{"formula": "B2 MgSc", "case": "neutral Mg(Sc), 32-atom cell", "xc": "DFT-r2SCAN", "average outward movement of the atoms coordinating the defect site [angstrom]": -0.015, "greatest distance moved by any host atom [angstrom]": 0.016}
{"formula": "orthorhombic CN₂Ti₃", "sg": "#71", "case": "neutral N(C), 30-atom cell", "xc": "DFT-PBEsol", "average outward movement of the atoms coordinating the defect site [angstrom]": 0.010, "greatest distance moved by any host atom [angstrom]": 0.019}
{"formula": "W3Mo2", "sg": "Fmmm", "case": "(010) surface, 6.8 Å film", "xc": "DFT-PBE", "mean nearest-neighbour distance [angstrom]": 2.691, "extent of the slab's atomic coordinates along the surface normal [angstrom]": 4.351, "shortest interatomic distance d_min [angstrom]": 2.689}
{"formula": "SiO2", "sg": "Pna21", "xc": "DFT-PBEsol", "a [angstrom]": 5.091, "unit-cell edge length b [angstrom]": 7.042, "c-axis length [angstrom]": 5.040, "density ρ [g/cc]": 2.209, "mean nearest-neighbour distance [angstrom]": 1.619, "shortest interatomic distance d_min [angstrom]": 1.618, "measured": "SiO2 (phase not stated): density = 2.65 g/cm³ (crystalline)"}
{"formula": "cubic CoFe", "sg": "#221", "case": "(1 1 0)-oriented surface, 7.7 Å film", "xc": "DFT-PBEsol", "remark": "doubtful: the cells may differ in a second way, such as a distortion that only some of them made, so their differences needn't come from the stated change", "electron work function [eV]": 4.96}
{"formula": "Ga4TeSe2S", "sg": "P2/m", "xc": "PET-OMat-S+D3(BJ) (machine-learned potential)", "G_Hill [GPa]": 16.84, "Hill Young's modulus E_H [GPa]": 42.59}
{"formula": "MnP-type PdSi", "sg": "Pnma", "xc": "DFT (LDA)", "near-Fermi-level density of states (DOS, window half-width ≈ 0.4 eV) [states/eV per atom]": 0.283}
{"formula": "polar orthorhombic zirconium dioxide", "case": "(1 0 0)-oriented surface, 8.0 Å film", "xc": "revPBE", "computed E_g (direct) [eV]": 3.716, "measured": "bulk ZrO2 (monoclinic, P21/c): smallest direct gap = 5.3 eV (electron energy loss spectroscopy)"}
{"formula": "trigonal AlGaInP₃", "sg": "#156", "case": "Pb(In), 1 in 4", "xc": "DFT (LDA)", "computed widest DOS gap near the Fermi level E_F [eV]": 0.348, "computed energy of the lowest unoccupied state relative to the highest occupied state [eV]": 0.000}
{"formula": "trigonal S₂SnTe₂Zr", "sg": "#156", "case": "Ta(Zr), 1 in 4", "xc": "PBE+D3(BJ)", "a [angstrom]": 3.784, "c-axis length [angstrom]": 12.43, "average bond length at the dopant site (3 nearest neighbors) [angstrom]": 2.482, "per-atom volume change ΔV/V_0 [%]": -1.705}
{"formula": "Hf3SnO8", "sg": "Fmm2", "xc": "MACE-MPA-0 (machine-learned potential)", "remark": "doubtful: this method may have relaxed the cell to another structure than the given one", "V/N [Å^3/atom]": 11.5}
{"formula": "monoclinic ordered YSc₀.₅In₀.₅N₂", "sg": "#12", "xc": "PBE0", "computed widest DOS gap near the Fermi level E_F [eV]": 2.658, "computed energy of the lowest unoccupied state relative to the highest occupied state [eV]": 2.658}
{"formula": "BeGePAs", "sg": "R3m", "case": "(11-20) surface, 7.6 Å film", "xc": "DFT-PBE", "EA [eV]": 4.76}
{"formula": "orthorhombic tantala (Ta₂O₅)", "sg": "#65", "case": "(0 1 0)-oriented surface, 6.6 Å film", "xc": "DFT-r2SCAN", "ionization potential (IP) [eV]": 5.88}
{"formula": "stannite Cu₂HgSiTe₄", "sg": "#121", "case": "neutral Cu(Hg), 32-atom cell, from the pure elements", "xc": "DFT-PBE", "E_form [eV]": 0.29}
{"formula": "alpha-germanium telluride", "sg": "#160", "case": "(11-20)-oriented surface, 10.4 Å film", "xc": "DFT-HSE06", "ionization potential (IP) [eV]": 4.87}